First-principles data

Measurements on unstrained Pb0.5Sn0.5Te (alloy, cubic rocksalt, Fm-3m) find a highest zone-centre phonon of 41.13 cm⁻¹ (300 K, inelastic neutron scattering). When SnPbTe₂ in No. 160 (-2.4% uniaxial strain parallel to [11̄00]) is calculated with CHGNet 0.3.0 (machine-learned potential) (remark: without LO-TO splitting), the highest phonon wavenumber at q = 0 (without LO–TO splitting) is 95 1/cm.
We ran vdW-DF2 on H₂Pb₂SOI₂ in No. 8 (remark: without LO-TO splitting) and found that its highest phonon wavenumber at q = 0 (without LO–TO splitting) is 3434 1/cm.